DFT results

GLLB-SC predicts that MgPb2Se2Te (Imm2) (remark: doubtful) has a mh* (harmonic average over directions) of 0.294 m_0.
r2SCAN predicts that W2NbTaAs8 (Cm) (-3% isotropic strain within the (100) plane) has a cell parameter a of 13.86 Å, a length of lattice vector b of 3.287 Å, a cell parameter along the c axis of 8.950 Å, a ρ of 10.17 g/cm³, a ⟨dNN⟩ of 2.526 Å and a shortest center-to-vertex distance in the As coordination polyhedron of 2.388 Å.
LDA predicts that MoRu (P-6m2) has a DOS near EF (about ±0.2 eV) of 0.894 states/eV per atom and a Fermi velocity averaged over the Fermi surface of 5.133 10⁵ m/s.
r2SCAN predicts that c-BP has a cell parameter a of 4.537 Å, a ρ of 2.973 g/cm³ and a ⟨dNN⟩ of 1.964 Å. Experiment gives it a = 4.538 Å (zinc blende, single crystal, 100 K, single-crystal XRD) and a density of 2.97 g/cm³ (cubic, theoretical density).